Simulation summary

MgS2O7 (P-1), V substituting for S (4-fold site), 1 in 8
functional: r2SCAN+rVV10
substitution energy E<sub>sub</sub>: -1.13 eV

CuMoO4-III (P-1)
functional: PET-OMat-S (machine-learned potential)
remark: not the ground state
atomic volume: 11.8 Å^3/atom
observed: volume = 11.13 Å³/atom (diffraction)